Computed values

Zr2AuZn (P4/mmm) was studied in r2SCAN, where its volume equals 19.0 Å³/atom.
Experiment gives unstrained SiC (R3m) a volume of 10.33 Å³/atom (diffraction). Within PET-MAD-S 1.6 (machine-learned potential), 4H-SiC (P63mc) (-0.5% biaxial strain in the (10-10) plane) is found to have a volume of 10.3 Å³/atom.
Within r2SCAN+SOC, BaSrCdCl6 (Imm2) is found to have a computed band gap of 3.43 eV.
Within HSE06, HfVO4 (I41md) is found to have a magnetic moment of 0.17 μB/atom.
Within PBEsol, Ag6CuNiIn4 (Cm) is found to have a bulk modulus of 102 GPa.
NbSe2 (P42/mnm) (at p = 2.5 GPa) was studied in r2SCAN, where its density of states within about 0.2 eV of the Fermi level equals 0.564 states/eV per atom.
Within r2SCAN+rVV10, BN (P63/mmc) (initially NiAs-type) is found to have an energy relative to the P63/mmc structure of 1886 meV/atom.
GaAl6P6As (R3m) was studied in HSE06, where its computed smallest direct gap equals 2.779 eV.
Mg2LiNi (P4/mmm) (on the lattice of Mg2PdNi) was studied in TPSS, where its density of states within about 0.2 eV of the Fermi level equals 0.467 states/eV per atom and its largest spin moment on one atom equals 0.000 μB.
Cs2CuAuBr6 (I4/mmm) was studied in PBE0, where its computed smallest direct gap equals 2.026 eV.
LiRhF4 (Cmmm) ([010] axis strained uniaxially by +1.2%) was studied in r2SCAN, where its energy relative to the unstrained cell equals 0.247 meV/atom and its uniaxial stress, positive in tension equals 0.577 GPa.
Within SCAN+rVV10, Ge4Si (I4/mmm) is found to have a density of states within about 0.2 eV of the Fermi level of 0.370 states/eV per atom.